- BaOsFeO6 in P-31m: MS-B86bl theoretical electronic band gap 0.0 eV
- NbW2Ge2Si4 in Fmm2: HSE theoretical electronic band gap 0.0 eV
- Ti2MnRu3 in P4/mmm, on the lattice of V2MnRu3: WC theoretical electronic band gap 0.0 eV
- BaGa2GeO6 in R-3: r²SCAN theoretical electronic band gap 4.1 eV
- Cs2SnGeI6 in R3m, -2% [11-20] uniaxial strain: GGA-PBEsol theoretical electronic band gap 0.2 eV; vs experiment: Cs2SnGeI6 (alloy, R3m): band gap = 1.5 eV (film, optical absorption)
- ZnSbP in R3m: HSE theoretical electronic band gap 0.0 eV
- BaPbSnBiO6 in F-43m: rSCAN theoretical electronic band gap 0.0 eV
- calcium iridate in P6322, 6 GPa: DFT-LDA theoretical electronic band gap 0.0 eV; vs experiment: CaIrO3 (post-perovskite, Cmcm) at ambient pressure: band gap = 0.34 eV (resistivity)